Calculated properties

| compound | space group | case | method | remark | result | experiment |
|---|---|---|---|---|---|---|
| Hf2Ta3C5 | C2/m | neutral Hf vacancy, 30-atom cell, from the pure elements | PBEsol | - | defect formation energy 6.40 eV | - |
| ordered Sn0.5Ge0.5Se2 | P2/m | 2D form, 1 layer | LDA | - | conduction band minimum below the vacuum level 5.80 eV | - |
| W2MoCrN4 | P-3m1 | vanadium atom occupying a chromium lattice site, 1 in 4 | PBEsol | - | average DOS within approximately ±0.4 eV of the Fermi level 0.464 states/eV per atom; total magnetization of the cell 0.014 Bohr magnetons; largest local spin magnetic moment μ_spin 0.029 Bohr magnetons | - |
| MoS2 | - | sheet | PBEsol | - | conduction band minimum below the vacuum level 4.12 eV | - |
| fluorite-type CoSi2 | Fm-3m | (111) surface, 9.2 Å film | PBE | - | electron work function 5.19 eV | CoSi2 (Fm-3m): work function 4.77 eV (photoemission in ultrahigh vacuum) |
| CaHF (110) surface | F-43m | 11.5 Å film | r2SCAN | doubtful: it includes the strain energy of another functional's geometry | specific surface energy 0.66 J/m² | - |
| IrCu5Al6 | Pmmm | neutral Cu vacancy (next to 8 Al), 24-atom cell, from the pure elements | PBEsol | - | defect formation energy 0.15 eV | - |
| SnBiSbSe4 | R3m | 2D form, 2 layers | rVV10 | doubtful | conduction band minimum below the vacuum level 5.15 eV | - |